PBEsol run on LaPdSn2 [Pnma] finished: enthalpy of formation = -0.79 eV/atom
PBEsol run on Rb2KCu3Bi2 [R-3m] (remark: doubtful) finished: m_e* = 0.43 m0
CHGNet 0.3.0 (machine-learned potential) run on IrMn3Ag2 [Pm], -1% biaxial strain in the (001) plane finished: V/N = 15.2 Å³/atom
MACE-MPA-0 (machine-learned potential) run on FePt3Pd12 [P4/mmm], at 5 GPa finished: V/N = 14.8 Å³/atom
r2SCAN+rVV10 run on Ta2FeIr3 [Cmmm] (remark: doubtful: it includes the strain energy of another functional's geometry) finished: enthalpy of formation = -0.51 eV/atom
PET-OMAD-S (machine-learned potential) run on CdAlPS [R3m, No. 160] finished: V/N = 22.2 Å³/atom
LDA run on Pb2As2S3Po2 [P-3m1, No. 164] finished: isotropic shear modulus μ (Hill approximation) = 26.11 GPa, polycrystalline Young's modulus (Hill) = 66.60 GPa, elastic modulus C11 = 105.2 GPa, elastic modulus C12 = 30.38 GPa, elastic modulus C13 = 32.43 GPa, elastic modulus C33 = 59.17 GPa
WC run on CuBGeS4 [I-4, No. 82] finished: m_e* = 0.33 m0
PET-OMat-S (machine-learned potential) run on MgPb2SSe2 [Cmc2_1, No. 36] finished: B_0 = 25 GPa
MACE-MPA-0 (machine-learned potential) run on VCrGaC [P3m1, No. 156], P3m1 order with 33% unlike pairs finished: isotropic shear modulus μ (Hill approximation) = 89.76 GPa, polycrystalline Young's modulus (Hill) = 231.8 GPa, frequency of the highest optical mode at Γ in the computed cell = 575.6 cm-1, configurational energy (P63mc ordering taken as zero) = -3.389 meV atom⁻¹, VRH Poisson's ratio = 0.291, longitudinal wave velocity of the polycrystalline aggregate = 6.816 km s⁻¹
MACE-MPA-0 (machine-learned potential) run on Al3SiCP2N [Pm] finished: V/N = 14.7 Å³/atom
DD-r2SCANH run on C6H6BIO2 [P-1, No. 2], at 1.5 GPa finished: computed E_g^dir = 5.462 eV
HSE06 run on AgInSn [C2/m, No. 12] (remark: doubtful: it includes the strain energy of another functional's geometry) finished: enthalpy of formation = 0.10 eV/atom
r2SCAN50 run on In3Al2PSb4 [C2, No. 5], -3% biaxial strain in the (001) plane finished: computed E_gap = 3.13 eV
r2SCAN run on Na5AgAs2S8 [Pm], -0.75% uniaxial strain along [010] finished: computed E_g^dir = 2.122 eV
r2SCAN run on MnB4 (manganese tetraboride) [Pnnm, No. 58], +1.5% uniaxial strain along [001], other dimensions held finished: magnetic moment = 0.14 μB/atom
rVV10 run on InTe2 [Cmcm, No. 63] finished: V/N = 32.1 Å³/atom
MACE-MPA-0 (machine-learned potential) run on purple plague (AuAl2) [Fm-3m, No. 225], +1% biaxial strain in the (111) plane finished: V/N = 18.8 Å³/atom; vs experiment: unstrained AuAl2 (Fm-3m): volume 18.00 Å³/atom (diffraction)
MACE-MPA-0 (machine-learned potential) run on InSbSe4 [C2/m] (remark: doubtful: it includes the strain energy of another functional's geometry) finished: enthalpy of formation = -0.21 eV/atom
r2SCAN run on Sr2YBiO2Te3 [Cm, No. 8], +2.4% biaxial strain in the (001) plane finished: directionally averaged hole effective mass (harmonic mean) = 0.651 m0, E_strained − E_unstrained = 6.467 meV atom⁻¹, mean in-plane normal stress in the tension-positive convention = 1.499 GPa
HSE06 run on FeVO4 (iron vanadate) [C2/m, No. 12] (remark: not the ground state) finished: magnetic moment = 0.83 μB/atom
r2SCAN run on MgHfO3 [P4mm] finished: cell length a = 3.962 angstrom, c lattice constant = 4.308 angstrom, mass density = 6.158 g/cc, mean NN distance = 2.007 angstrom
SCAN+rVV10 run on BaSr2Lu2O6 [I4/mmm, No. 139], on the lattice of BaSr2Sc2O6 finished: directionally averaged hole effective mass (harmonic mean) = 2.075 m0
PET-OMat-S (machine-learned potential) run on Na3BiAs6Se12 [P-3, No. 147] finished: elastic modulus C11 = 26.10 GPa, elastic modulus C12 = 2.94 GPa, elastic modulus C13 = 5.58 GPa, elastic modulus C33 = 14.71 GPa, elastic modulus C44 = -0.22 GPa
PBEsol run on Ni3In4Sn [P4mm], +2.25% uniaxial strain along [110], other dimensions held finished: computed E_gap = 0.00 eV
r2SCAN run on Pt2Ni [Immm, No. 71], spins alternating (001) planes finished: magnetic moment = 0.00 μB/atom
GLLB-SC run on Th3P4-type hafnium(IV) nitride, +1.2% uniaxial strain along [111] finished: m_e* = 0.45 m0
r2SCAN+rVV10 run on SnC2N2Se2 [P-1, No. 2] finished: V/N = 21.0 Å³/atom
GFN1-xTB (tight binding) run on MoSe2 (molybdenum diselenide) [P-6m2, No. 187], at 2 GPa (remark: doubtful: it relaxed to a cell whose proportions differ from the given one's by over 8%) finished: V/N = 20.0 Å³/atom
GLLB-SC run on CaAsP [Pna2_1, No. 33] finished: m_e* = 0.88 m0
SOGGA run on WSnSeS3, two-dimensional (2D) nanosheet finished: DOS within ~0.2 eV of E_F = 0.228 states/eV per atom
LDA run on Nb5Ir [Cmmm, No. 65], at 4 GPa finished: DOS within ~0.2 eV of E_F = 0.595 states/eV per atom